Computed values

compound & space group & case & experiment & theory & remark & result \\
\hline
tetragonal LaSF & P4/nmm, tetragonal & - & band gap 2.71 eV (powder, diffuse reflectance) & M08-HX & - & theoretical VBM–CBM gap 4.34 eV \\
orthorhombic HfV$_{2}$N & Cmmm, orthorhombic & - & - & LDA & - & electronic DOS in a window of about ±0.2 eV centered on the Fermi energy 1.058 states/eV per atom; average Fermi velocity 2.041 10⁵ m/s \\
orthorhombic AgCu$_{2}$PTe$_{4}$ & Fmm2, orthorhombic & - & - & PET-OMat-S (machine-learned potential) & - & volume per atom 27.7 Å³/atom \\
rhombohedral NaLuTe$_{2}$ & R$\bar{3}$m, rhombohedral & - & - & PET-OMAD-S+D3(BJ) (machine-learned potential) & - & E$_{form}$ -1.08 eV atom⁻¹ \\
orthorhombic ordered Cu$_{2}$Cd$_{0.5}$Hg$_{0.5}$SnTe$_{4}$ & Amm2, orthorhombic & pressurized to 4 GPa & - & HSE & - & theoretical VBM–CBM gap 0.55 eV \\
cubic Rb$_{2}$CsYF$_{6}$ & Fm$\bar{3}$m, cubic & - & - & B3LYP & - & theoretical VBM–CBM gap 7.45 eV \\
rhombohedral Co$_{2}$AgSb$_{4}$ & R$\bar{3}$m, rhombohedral & - & - & LAK & - & electronic DOS in a window of about ±0.2 eV centered on the Fermi energy 0.367 states/eV per atom \\
orthorhombic CsRbZnH$_{4}$ & Cmcm, orthorhombic & - & - & GGA-PBEsol & without LO-TO splitting & highest Γ-point phonon frequency 1198 cm⁻¹ \\
tetragonal AgCdSbS$_{4}$ & I$\bar{4}$, tetragonal & - & - & EV93 & - & electron effective mass m* 0.39 m_0 \\
tetragonal CeCoSi & P4/nmm, tetragonal & uniaxially strained by -0.75% along [001] & - & GGA-PBEsol & - & volume per atom 17.3 Å³/atom \\
tetragonal RuFe$_{2}$ZnC & P4/mmm, tetragonal & uniaxially strained by +1.2% along [001] & - & MACE-MPA-0 (machine-learned potential) & - & volume per atom 11.8 Å³/atom \\
PdSe2 & Pa-3 & -1% uniaxial strain along [010] & unstrained PdSe2 (Pbca): volume 21.20 Å³/atom (diffraction) & TM & - & volume per atom 19.7 Å³/atom \\
cubic double perovskite Sr$_{2}$AlNbO$_{6}$ & - & (001) biaxial strain, ε$_{∥}$ = +3%, ε$_{⊥}$ = 0 & - & AM05 & - & electron effective mass m* 0.94 m_0 \\
Mg3Cd3S4Se2 & P3m1 & +1.5% biaxial strain in the (0001) plane & - & GAM & - & volume per atom 26.9 Å³/atom \\
orthorhombic ordered TiMo$_{0.5}$W$_{0.5}$Ag$_{3}$Al$_{3}$ & Fmmm, orthorhombic & uniaxially strained by +1.2% along [010] & - & GGA-PBEsol & - & a 7.996 Å; cell length b 8.310 Å; c 15.38 Å; ρ 7.702 g/cc; mean distance to the closest neighbouring atom 2.739 Å; shortest center-to-vertex distance in the Al coordination polyhedron 2.691 Å \\
tetragonal MnCu$_{5}$Al & P4/mmm, tetragonal & using the MnAu$_{5}$Al cell parameters & - & HSE12 & - & theoretical VBM–CBM gap 0.00 eV \\